Calculated properties

Ga$_{4}$Sb$_{2}$AsP (P$\bar{4}$2m, #111)
functional: PBE
density: 5.011 g/cm³
mean distance to the nearest neighbour: 2.513 Å
lattice constant a: 5.919 Å
lattice constant c: 5.943 Å
mean distance from the Ga site to its 4 nearest neighbours: 2.569 Å

In2AlAsSb2 (Imm2), +2.4% biaxial strain in the (100) plane
functional: r²SCAN
volume: 31.7 Å³ per atom

Ni-Cu compound Ni$_{3}$Cu$_{5}$ (Cm, #8), +0.75% biaxial strain in the (001) plane
functional: EAM (force field)
energy relative to the unstrained cell: 0.788 meV/atom
mean in-plane stress, positive in tension: 1.418 GPa

Mg-Bi compound Mg$_{2}$Bi (P$\bar{6}$m2, #187)
functional: LDA
remark: without LO-TO splitting
top optical phonon: 225 cm⁻¹

Ga$_{2}$Al$_{2}$PAs$_{3}$ (P$\bar{4}$m2, #115), +0.5% biaxial strain in the (001) plane
functional: LDA
hole mass (harmonic mean over directions): 0.170 m_e

sodium titanium oxide (NaTi$_{2}$O$_{3}$) (P$\bar{3}$m1, #164), -3.6% uniaxial strain along [11-20], other dimensions held
functional: PBE
density of states within about 0.2 eV of the Fermi level: 0.318 states/eV per atom
energy relative to the unstrained cell: 13.21 meV/atom
uniaxial stress, positive in tension: -11.27 GPa

bismuth ruthenium gallium oxide (Bi$_{2}$RuGaO$_{6}$) (P4/mmm, #123), at 8 GPa
functional: HSEsol
largest spin moment on one atom: 0.723 μB

ordered WS$_{1.5}$Se$_{0.5}$ (P3m1, #156)
functional: PBE+D3(BJ)
mean electron mass: 0.49 electron masses

ordered Al$_{0.75}$In$_{0.25}$N (Pm$\bar{3}$m, #221)
functional: LDA
remark: doubtful
hole mass (harmonic mean over directions): 0.408 m_e

Tm-Au compound TmAu (Pm$\bar{3}$m, #221), on the lattice of TmHg
functional: PBE
largest spin moment on one atom: 1.322 μB

copper aluminum oxide (I$\bar{4}$2d, #122)
functional: rigid-ion Morse (force field)
bulk modulus: 200 GPa
experiment: CuAlO2 (R-3m): bulk modulus = 200 GPa (high-pressure X-ray diffraction)

Sn$_{2}$Mo$_{2}$SSe$_{7}$ (P3m1, #156), +1.6% biaxial strain in the (11-20) plane, other dimensions held
functional: rev-vdW-DF2
mean distance to the nearest neighbour: 2.644 Å
shortest distance from Mo to its first shell of neighbours: 2.484 Å
longest distance from Mo to its first shell of neighbours: 2.609 Å

strontium aluminum tin oxide (SrAl$_{2}$SnO$_{6}$) (P4/mmm, #123)
functional: MACE-MPA-0 (machine-learned potential)
bulk modulus: 165 GPa

Ge2Al2Te5 (P-3m1), on the lattice of Ge2Ga2Te5
functional: LDA
remark: doubtful
density of states within about 0.2 eV of the Fermi level: 0.139 states/eV per atom

manganese vanadium phosphide (MnVP$_{2}$) (Pmn2$_{1}$, #31), -3% uniaxial strain along [100], other dimensions held
functional: AM05
density of states within about 0.2 eV of the Fermi level: 0.776 states/eV per atom
energy relative to the unstrained cell: 9.617 meV/atom
uniaxial stress, positive in tension: -8.799 GPa

bismuth ruthenium vanadium oxide (Bi$_{2}$RuVO$_{6}$) (P4/mmm, #123), at 8 GPa
functional: vdW-DF-C09
net moment: 0.06 μB per atom